{"formula": "potassium bismuth uranium telluride K3Bi3UTe8", "sg": "R-3m", "xc": "r2SCAN+rVV10", "nearest-neighbour U–Te distance [Å]": 3.09, "nearest-neighbour Bi–Te distance [Å]": 3.14, "nearest-neighbour K–Te distance [Å]": 3.50}
{"formula": "La-Y-Co compound LaYCo6", "sg": "R3m", "xc": "r²SCAN", "number of 5d electrons per lanthanum atom in filled states": 2.7, "occupied La 5d band centre relative to EF [eV]": -2.47, "number of 4f electrons per lanthanum atom in filled states": 0.3, "occupied La 4f band centre relative to EF [eV]": -1.63, "number of 4d electrons per yttrium atom in filled states": 2.3, "occupied Y 4d band centre relative to EF [eV]": -2.64}
{"formula": "Ni-Ir compound Ni13Ir3", "sg": "Amm2", "xc": "r²SCAN", "product of resistivity and electron mean free path along the least favourable axis [×10⁻¹⁶ Ω m²]": 10.8, "transport spin polarisation [%]": 14}
{"formula": "sodium lithium cobalt fluoride Na4LiCoF8", "sg": "Cmmm", "xc": "r2SCAN+U", "paramagnetic Curie temperature θp [K]": -1.4}
{"formula": "Ba-Pd-Ag compound Ba6Pd2Ag", "sg": "P-31m", "xc": "r²SCAN", "imaginary dielectric function ε2 (interband only) at 3 eV": 5.0, "imaginary dielectric function ε2 (interband only) at 5 eV": 2.2}
{"formula": "GeS", "sg": "I4/m", "xc": "r2SCAN+rVV10 shifted to the HSE06 gap", "long-wavelength refractive index": 2.84, "ε_inf": 8.08, "refractive index at 589 nm": 3.25, "long-wavelength Δn": 0.163, "double refraction for 589 nm light": 0.358, "photon energy at which the direct absorption coefficient reaches 1 μm⁻¹ [eV]": 2.27, "measured": "GeS (Pnma): refractive index = 3.267 (at 589 nm), electronic permittivity = 14.8 (along c)"}
{"formula": "actinium gallium oxide AcGaO3", "sg": "Pm-3m", "xc": "r²SCAN", "main component Vzz of the EFG tensor at Ga [×10²¹ V/m²]": 0.00, "main component Vzz of the EFG tensor at Ac [×10²¹ V/m²]": 0.00, "main component Vzz of the EFG tensor at O [×10²¹ V/m²]": 5.74, "ηQ(O)": 0.00, "magnitude of the O quadrupole coupling constant [MHz]": 3.55, "highest ν_NQR(O) [MHz]": 1.07}
{"formula": "Ba-Zn-Ga-Al compound Ba2ZnGa4Al3", "sg": "P-4m2", "xc": "r²SCAN", "lightness in the CIE L*a*b* color space": 80, "colour parameter a*": -1, "color parameter b*": -2, "CIELAB chroma": 3}
{"formula": "rubidium palladium uranium sulfide Rb2Pd4U6S17", "sg": "P4/mnc", "xc": "r²SCAN", "energy above hull (E_hull) [meV atom⁻¹]": 0.0, "atomisation energy per atom [eV/atom]": 4.95, "density [g/cm³]": 6.14, "formation energy E_f calculated with spin–orbit coupling (SOC) [eV/atom]": -1.474}
{"formula": "La2IrGa", "sg": "P21/m", "xc": "r²SCAN", "number of 5d electrons per lanthanum atom in filled states": 2.1, "occupied La 5d band centre relative to EF [eV]": -2.06, "number of 4f electrons per lanthanum atom in filled states": 0.2, "occupied La 4f band centre relative to EF [eV]": -1.74, "number of 5d electrons per iridium atom in filled states": 8.0, "occupied Ir 5d band centre relative to EF [eV]": -2.58}
{"formula": "potassium antimonide KSb", "sg": "P212121", "xc": "r2SCAN+rVV10", "volume per atom [Å3/atom]": 38.0, "measured": "KSb (P21/c): volume = 37.39 Å³/atom (diffraction)"}
{"formula": "strontium copper scandium selenide SrCuScSe3", "sg": "Cmcm", "xc": "r²SCAN", "bandgap (r2SCAN, SOC not included) [eV]": 0.94}
{"formula": "Ca2Cu5Zn5", "sg": "Pmmm", "xc": "r²SCAN", "real part of the dielectric constant at a wavelength of 633 nm": -16, "imaginary part of the dielectric function at 633 nm": 6.5}
{"formula": "MgAlB14", "sg": "Imma", "xc": "r²SCAN", "volume per atom [Å3/atom]": 7.7}
{"formula": "YV2Co10", "sg": "Immm", "xc": "r²SCAN", "main component Vzz of the EFG tensor at Y [×10²¹ V/m²]": 2.46, "ηQ(Y)": 0.53, "main component Vzz of the EFG tensor at V [×10²¹ V/m²]": -1.67, "ηQ(V)": 0.61, "magnitude of the V quadrupole coupling constant [MHz]": 2.10, "highest ν_NQR(V) [MHz]": 0.433}
{"formula": "zinc tin antimonide Zn3SnSb3", "sg": "R-3", "xc": "r2SCAN+rVV10", "N(EF) including spin-orbit coupling [per eV per atom]": 0.29}